Calculated properties

Formula	Space group	System	Theory	Remark	Result	experiment
Au$_2$Bi	Fd-3m	under 1 GPa	DFT (LDA)	-	average DOS within approximately ±0.2 eV of the Fermi level 0.226 states/eV per atom	-
Sr$_2$Pd$_2$In	C2/c	-	DFT-PBE	-	cell volume per atom 26.4 Å³ per atom	volume 25.54 Å³/atom (diffraction)
Ba$_2$ZrTiO$_6$	Amm2	biaxial ε$_∥$ = -1.5%, (001) plane	rigid-ion Morse (force field)	doubtful	ΔE vs. the undeformed cell 6.805 meV atom⁻¹; mean in-plane normal stress in the tension-positive convention -5.362 GPa	-
Cd$_2$PI	P3m1	biaxial ε$_∥$ = -1.6%, (0001) plane	rev-vdW-DF2	-	cell volume per atom 31.2 Å³ per atom	-
In$_3$GaTe$_4$	-	sheet, under an in-plane biaxial strain of -1.5%	DFT-HSE06	-	calculated band gap 2.20 eV	-
PbWS$_4$	I4$_1$/a	-	DFT-PBEsol	-	isotropic shear modulus μ (Hill approximation) 11.57 GPa; E$_{Hill}$ 31.72 GPa; elastic stiffness c11 65.86 GPa; elastic stiffness c12 36.89 GPa; elastic stiffness c13 32.07 GPa	-
Sn$_2$SO$_5$	C2/m	constrained to the Pb$_2$SO$_5$ lattice	DFT-PBEsol	-	hole eff. mass (directional harmonic avg.) 1.920 m_e	-
Co$_2$NiAgAl$_4$	Pmmm	-0.5% [100] uniaxial strain	DFT-PBEsol	-	net magnetization 0.12 μ_B/atom	-
Si	C2/m	biaxial ε$_∥$ = +0.8%, (001) plane	modified Tersoff (force field)	without LO-TO splitting	highest phonon wavenumber at q = 0 (without LO–TO splitting) 611 cm⁻¹	unstrained Si (diamond cubic, Fd-3m): highest zone-centre phonon 520 cm⁻¹ (single crystal, micro-Raman)
SrPbTi$_2$O$_6$	I-42m	biaxial ε$_∥$ = +1.5%, (001) plane	DFT-PBEsol	-	cell volume per atom 12.2 Å³ per atom	-
AsSbSeTe$_2$	-	sheet, under an in-plane biaxial strain of +6%	DFT-PBE	-	electron affinity (EA) 5.15 eV	-
GaAl$_2$N$_3$	Cmc2$_1$	biaxial ε$_∥$ = -2.4%, (001) plane	DFT-PBEsol	-	maximum first-shell Ga–neighbour separation r$_{max}$ 1.942 Å; (001) out-of-plane strain 1.263 %	-